First-principles data

When the manganese chromium vanadium oxide MnCrVO6 in P-1 (element: Li) is calculated with r2SCAN+U, the mean binding energy of lithium in the interstices is 3.76 eV/atom, the average Li intercalation voltage is 3.76 V, the volume expansion upon Li insertion is 2.9 %, the moles of Li atoms taken up per mole of host formula units is 0.5 and the energy above competing phases after full Li insertion is 33 meV per atom.
When the mercury zinc telluride Hg3ZnTe4 in I-42m is calculated with r2SCAN+rVV10, the enthalpy of formation is -0.25 eV/atom.
We ran r2SCAN+rVV10 on Nb3SeCl7 in P3m1 and found that its calculated bandgap is 0.97 eV.
When Li5Co2Cr3O10 in P-1 is calculated with PBE, the enthalpy of formation is -1.83 eV/atom.
When Mn3Ga4Si3N10 in P1 is calculated with r2SCAN, the enthalpy of formation is -0.81 eV/atom.
When 2H-barium cobaltate in P6_3/mmc is calculated with r2SCAN+U, the crystal density is 6.13 g/cm3 and the energy relative to competing phases is -39 meV per atom. Experiment gives it a density of 6.1 g/cm³ (BaNiO3 type).
We ran HSE06 on RhPS in Pca2_1 and found that its calculated bandgap is 2.23 eV.
We ran r2SCAN on the sodium lithium strontium phosphide Na2Li2SrP2 in R-3m and found that its net magnetic moment μ is 0.00 μB per atom.
We ran PBE on the calcium chromium tin oxide Ca2CrSnO6 in P2_1/c and found that its crystal density is 4.89 g/cm3, its energy relative to competing phases is 67 meV per atom, its cohesive energy (E_coh) is 5.25 eV/atom and its DOS at EF is 0.45 per eV per atom.
When the barium strontium lanthanum iodide BaSrLaI7 in C2/m is calculated with HSE06, the calculated bandgap is 3.44 eV.
When Sr2SiS4 in Ama2 is calculated with HSE06, the calculated direct gap Eg^dir is 4.44 eV. Experimentally, Sr2SiS4 (P21/m) has an optical gap of 4.35 eV (roughly, the onset of absorption, at an unstated temperature, by diffuse reflectance, on a powder).
When the molybdenum osmium silicide MoOsSi in Pnma (spin polarisation off) is calculated with PBE, the crystal density is 12.09 g/cm3, the cohesive energy (E_coh) is 6.69 eV/atom and the DOS at EF is 0.79 per eV per atom.